formula	symmetry	system	functional	remark	result	measured
film of orthorhombic ZrGe (110) on cubic CdTe (110)	-	-	r2SCAN+rVV10	-	shortest distance across 2.70 Å; interface dipole -0.561 eV	-
Nb (110)–LiTaO3 (11−20) (lithium niobate type) interface	-	-	r2SCAN+rVV10	-	spacing 1.19 Å	-
tetragonal BaS3 (001)/cubic SrPo (100) heterointerface	-	-	r2SCAN+rVV10 with HSE06 band edges	-	valence offset (film less substrate) -2.36 eV; conduction offset (film less substrate) -1.40 eV	-
film of orthorhombic LaRhO3 (110) on hexagonal WSe2 (0001)	-	-	r2SCAN+rVV10	-	work of separation 0.644 J/m²; shortest distance across 2.47 Å; interface dipole -0.232 eV	-
Ca2ScO3	Immm	-	r2SCAN meta-GGA	-	bulk modulus 138 GPa	-
film of tetragonal SnO2 (100) on orthorhombic SrIn2O4 (001)	-	-	r2SCAN+rVV10	-	work of separation 1.72 J/m²; shortest distance across 2.02 Å; interface dipole 1.13 eV	-
ordered CdTe0.25S0.75	No. 215	-	r2SCAN meta-GGA	-	formation energy -0.71 eV/atom	-
film of cubic ThTe (110) on tetragonal Co2B (101)	-	-	r2SCAN+rVV10	-	work of separation 3.13 J/m²; shortest distance across 2.51 Å; contact potential -1.88 eV	-
film of rhombohedral PdCoO2 (0001) on cubic In2O3 (100), coincidence cell 2	-	-	r2SCAN+rVV10	-	shortest distance across 2.00 Å	-
rhombohedral MgPSe3 (0001)/rhombohedral Sb2Te3 (0001) heterointerface, coincidence cell 2	-	-	r2SCAN+rVV10 with HSE06 band edges	-	valence offset (film less substrate) -1.92 eV; conduction offset (film less substrate) 0.868 eV	-
Pm-3m PrMg(100) on Fm-3m TiN(100), fit 2	-	-	r2SCAN+rVV10	-	work of separation 1.57 J/m²; shortest distance across 2.56 Å; contact potential -0.118 eV	-
Pm-3m TbZn(100) on Fm-3m TiC(100)	-	-	r2SCAN+rVV10	-	work of separation 2.65 J/m²; shortest distance across 2.47 Å; contact potential -1.34 eV	-
kagome Fe3Sn2	No. 166	-	r2SCAN meta-GGA	-	largest atomic moment 2.64 μB; magnetisation 1.04 T; size of the spin polarisation at Fermi level 23 %; lead of parallel spins over the best other order 10 meV per magnetic atom	ordered moment 2.1 μB (single crystal, for Fe, 5 K, saturation magnetization per Fe), net moment 1.26 μB/atom (roughly, at 5 K, by magnetometry, on a single crystal)
NiSi2	Fm-3m	-	r2SCAN meta-GGA	-	energy given off on taking up solid Al 0.76 eV per Al atom; mass that the first step takes up as Al 11.7 %	-
film of cubic Al (110) on cubic Ca3BiN (110)	-	-	r2SCAN+rVV10	-	shortest distance across 1.90 Å; interface dipole 2.82 eV	-
film of hexagonal Mg (0001) on rhombohedral NaYS2 (0001), coincidence cell 4	-	-	r2SCAN+rVV10	this method failed a lab check: work of separation	work of separation 0.409 J/m²	-
I4/mcm Mo5Ge3(101) on P6/mmm SrAg5(11-21)	-	-	r2SCAN+rVV10	-	work of separation 2.53 J/m²; shortest distance across 2.60 Å; contact potential 0.659 eV	-
film of hexagonal Nd (0001) on hexagonal ZnO (0001)B, coincidence cell 2	-	-	r2SCAN+rVV10	-	shortest distance across 2.39 Å; interface dipole 0.521 eV	-
KBiF4	P4/mmm	(101) surface	r2SCAN meta-GGA	-	ionization potential 7.18 eV	-
cubic Mo (110)/hexagonal YCuO2 (10-10) contact	-	-	r2SCAN+rVV10 with HSE06 band edges	this method failed a lab check: a barrier's change between two metals on one substrate	electron barrier 1.54 eV; hole barrier 2.39 eV	-
film of hexagonal CuAlO2 (11-20) on tetragonal SnO2 (101)	-	-	r2SCAN+rVV10	-	work of separation 1.88 J/m²; shortest distance across 1.76 Å; interface dipole -1.07 eV	-
Pca21 ZrO2(110) on Fm-3m GeTe(110)	-	-	r2SCAN+rVV10 with HSE06 band edges	-	valence offset (film less substrate) -4.09 eV; conduction offset (film less substrate) 1.12 eV	-
film of tetragonal In (110) on cubic BaS (100)	-	-	r2SCAN+rVV10	this method failed a lab check: work of separation	work of separation 0.538 J/m²	-
ScTe3	P21/m	-	r2SCAN+rVV10	-	density 5.94 g/cm³; energy above competing phases 99 meV/atom; cohesive energy 3.73 eV/atom; states at Fermi level 0.29 per eV per atom	-
film of tetragonal Bi2OS2 (001) on tetragonal Sr2TiO4 (001), coincidence cell 2	-	-	r2SCAN+rVV10	-	work of separation 0.455 J/m²; shortest distance across 2.28 Å; interface dipole 1.83 eV	-
Pnma Ca2Sn(100) on Fm-3m SrSe(100)	-	-	r2SCAN+rVV10 with HSE06 band edges	-	valence offset (film less substrate) 2.75 eV; conduction offset (film less substrate) 0.186 eV	-
Fddd TiSi2(111) on Fm-3m Na2Te(111)	-	-	r2SCAN+rVV10	this method failed a lab check: work of separation	work of separation 0.470 J/m²	-
Hf5Te4	No. 87	-	r2SCAN meta-GGA	-	shear modulus 37 GPa; Young's modulus 98 GPa	-
film of cubic Ag (110) on cubic CuBr (110)	-	-	r2SCAN+rVV10	this method failed a lab check: work of separation	work of separation 0.929 J/m²	-
cubic BeSe (110)/monoclinic GdTaO4 (001) heterointerface	-	-	r2SCAN+rVV10 with HSE06 band edges	4f levels left out	valence offset (film less substrate) 2.53 eV; conduction offset (film less substrate) 0.262 eV	-
GaAs–AlAs0.75P0.25 heterointerface, coherently strained to (001)-oriented GaAs	-	-	HSE06+SOC	-	electron barrier from the first layer into the second -0.0318 eV; hole barrier from the first layer into the second 0.668 eV; calculated first layer's gap 1.30 eV; calculated second layer's gap 1.94 eV	-
film of TaN (11-20) (P-6m2) on orthorhombic ZnO2H2 (001)	-	-	r2SCAN+rVV10	-	shortest distance across 2.02 Å; interface dipole 0.773 eV	-